## Ir5Al6 (space group Immm)
SevenNet-0 (machine-learned potential) results
lowest optical phonon at the zone centre (negative if imaginary): 52.28 cm⁻¹

## La3Ga4Cl (space group I4/mcm)
PBEsol results
density of states within about 0.4 eV of the Fermi level: 0.414 states/eV per atom

## Ga5PAs4 (space group I-4m2)
SCAN+rVV10 results
hole mass (harmonic mean over directions): 0.113 m_e

## Ru6GeSi5 (space group Pmmm), neutral V_Ru center (14-fold site), 24-atom cell
TPSS results
density of states within about 0.4 eV of the Fermi level: 0.277 states/eV per atom

## anti-bixbyite Mg3N2
DSH results
calculated widest gap near the Fermi level: 3.327 eV
calculated gap between filled and empty levels: 3.327 eV
measured: band gap = 2.8 eV

## (10-10)-oriented Sc3Pd2In3 surface (space group P-62m), 19.2 Å film
HISS results
density of states within about 0.2 eV of the Fermi level: 0.500 states/eV per atom

## Pt3NiAl2 (space group C2/m), Ag_Pt center (next to 6 Al, 2 Ni and 4 Pt), 1 in 18
r2SCAN results
density of states within about 0.4 eV of the Fermi level: 0.363 states/eV per atom

## (10-11)-oriented Y2Hf2Ir3 surface (space group R-3m), 11.7 Å film
PBEsol results
work function: 3.37 eV

## (110)-oriented full-Heusler TiPd2Sn surface, 6.8 Å film
r2SCAN results
mean distance to the nearest neighbour: 2.712 Å
distance between the film's outermost nuclei: 4.862 Å
shortest distance between two atoms: 2.654 Å

## Cs2HfBr5I (space group I4mm)
r2SCAN results
bulk modulus: 11 GPa

## URhSn (space group P-62m)
PET-OMat-S (machine-learned potential) results
formation energy: -0.45 eV/atom

## (100)-oriented In4AlPAs4 surface (space group I-4m2), 4.2 Å film
LDA results
remark: doubtful: it includes the strain energy of another functional's geometry
surface energy: 0.59 J/m2

## NaLiReI6 (space group P312)
rVV10 results
remark: not the ground state
bulk modulus: 14 GPa

## IrCo4 (space group I4/mmm)
PBEsol results
bulk modulus: 244 GPa

## Ti3Ni (space group Cmcm)
LDA results
density of states within about 0.2 eV of the Fermi level: 1.098 states/eV per atom

## Sr2N2Cl (space group C2/c), (010) surface, 8.1 Å film
r²SCAN+SOC results
remark: doubtful: it includes the strain energy of another functional's geometry
surface energy: 0.70 J/m2

## (100)-oriented CaCu2Al2 surface (space group P4/nmm), 6.2 Å film
LDA results
remark: doubtful: it includes the strain energy of another functional's geometry
surface energy: 1.29 J/m2

## (110)-oriented Zr2ZnIn surface (space group Pmmm), 7.4 Å film
PET-OMAD-S (machine-learned potential) results
surface energy: 1.47 J/m2

## ScNiGa2 (space group Cmcm), (010) surface, 4.7 Å film
HSE06 results
remark: doubtful: it includes the strain energy of another functional's geometry
surface energy: 1.52 J/m2

## Ti3MnPd4 (space group P4/mmm)
PBEsol results
remark: without LO-TO splitting
highest zone-center phonon: 331 cm-1

## Mg2Rh3In (space group P4/mmm)
HSE06 results
calculated band gap: 0.00 eV

## SnGe4SiN8 (space group I-4), Al_Ge center, 1 in 8
r2SCAN results
lattice constant a: 6.872 Å
lattice constant c: 6.887 Å
mean distance from the doped site to its 4 nearest neighbours: 1.871 Å
change in volume per atom: 0.248 %

## RuRh2Ga3 (space group P-3m1), Au_Ru center, 16.7% Au
mTASK results
density of states within about 0.4 eV of the Fermi level: 0.206 states/eV per atom

## L12 TiPd3
r2SCAN results
remark: doubtful: the average over energy may be far from the value at the Fermi level itself, and can even change the other way
density of states within about 0.4 eV of the Fermi level: 0.815 states/eV per atom

## (100)-oriented Sr2MgBi2 surface (space group Cmc21), 9.7 Å film
HSE06 results
electron affinity: 3.20 eV

## IrSb (space group P63/mmc), (11-20) surface, 6.0 Å film
HSE06 results
work function: 4.96 eV

## (100)-oriented ordered AgCl0.5Br0.5 surface (space group Fmm2), 5.6 Å film
HSE06 results
calculated band gap: 3.24 eV

## (001)-oriented Rh2Ni3 surface (space group Immm), 12.8 Å film
HSE06 results
magnetic moment: 1.07 μB/atom

## CaScNi2Al4 (space group Amm2), (010) surface, 4.0 Å film
HISS results
work function: 3.42 eV

## TaNbMoMn (space group F-43m), (110) surface, 8.8 Å film
r2SCAN results
work function: 4.57 eV

## CrAlB (space group P2/m)
TM results
density of states within about 0.4 eV of the Fermi level: 0.595 states/eV per atom

## Sc6Ag5Bi (space group Immm), neutral Ag vacancy (site 3 of 3), 24-atom cell, from the pure elements
HSE06 results
remark: doubtful: it includes the strain energy of another functional's geometry
formation energy: 1.32 eV